DFT results

We ran DFT-HSE06 on AuBaSn in P63/mmc (+1.5% (11-20) biaxial strain) and found that its volume is 33.0 Å³/atom.

When GeSi2Sn in P3m1 (-1% (10-10) biaxial strain) is calculated with DFT-PBEsol, the volume is 23.6 Å³/atom.

We ran DFT-r2SCAN on Mo3Ru in P2/m and found that its volume is 15.1 Å³/atom.

When LaSnO in P4/nmm is calculated with r2SCAN+rVV10, the volume is 23.1 Å³/atom.

We ran DFT-PBEsol on PMCA copper zinc tin sulphide and found that its volume is 19.4 Å³/atom. In experiments on Cu2ZnSnS4 (I-4), the volume is 20.02 Å³/atom (293 K, diffraction).

When vulcanite cupric telluride in Pmmn (+4.5% (001) biaxial strain) is calculated with HSE06+D3(BJ), the volume is 21.4 Å³/atom. In the lab, unstrained CuTe (Pmmn) shows a volume of 22.45 Å³/atom (diffraction).

When AuGaSe2 in P42/m is calculated with PET-OMat-S (machine-learned potential), the volume is 34.7 Å³/atom.

When Cl6Na2PbSn in R3 is calculated with DFT-PBEsol, the volume is 28.0 Å³/atom.

When AlSeSi in R-3m is calculated with optB88-vdW, the volume is 23.8 Å³/atom.

We ran DFT-r2SCAN on La2CuZnSi2 in P-6m2 and found that its volume is 22.1 Å³/atom.

When AsBSi2 in I-42d is calculated with DFT-HSE06, the volume is 16.2 Å³/atom.

When Hf3InTi2 in Cmmm (at 1.5 gigapascals) is calculated with DFT-r2SCAN, the volume is 20.1 Å³/atom.

We ran DFT-PBEsol on orthorhombic LaInO3 in Pnma (-0.75% uniaxial strain along [100]) and found that its volume is 13.9 Å³/atom. Measurements on unstrained LaInO3 (Pnma) find a volume of 13.97 Å³/atom (295 K, diffraction).

When Cu3Mg2S4Te in R3m (+1.5% uniaxial deformation along [0001]) is calculated with DFT-PBEsol, the volume is 20.5 Å³/atom.

We ran DFT-HSE06 on AsBa2PY2 in Imma and found that its volume is 36.6 Å³/atom.

When CaS3Sn2 in I4/mmm (+1.5% uniaxial deformation along [100]) is calculated with MN15, the volume is 24.7 Å³/atom.

We ran DFT-r2SCAN on CsIn2 in Imma and found that its volume is 36.6 Å³/atom.

We ran BEEF-vdW on AuAg in Pmma and found that its volume is 18.6 Å³/atom.

When AlAuCaZn in Cmc21 is calculated with PET-OMat-S (machine-learned potential), the volume is 20.2 Å³/atom.

When N4Ta2TiW in P3m1 is calculated with r2SCAN+SOC, the volume is 10.3 Å³/atom.

When Al2BiP in Pmc21 is calculated with DFT-r2SCAN, the volume is 25.7 Å³/atom.

We ran vdW-DF3-opt1 on NaCl-type magnesium telluride (+1.5% (111) biaxial strain) and found that its volume is 26.5 Å³/atom. Experiment gives unstrained MgTe (P63mc) a volume of 33.00 Å³/atom (diffraction).

When AuPt2Zn3 in P4/mmm (at 3 gigapascals) is calculated with AM05, the volume is 14.2 Å³/atom.

When aluminium monoxycarbide in P-4m2 (-1% (001) biaxial strain) is calculated with TM, the volume is 11.0 Å³/atom.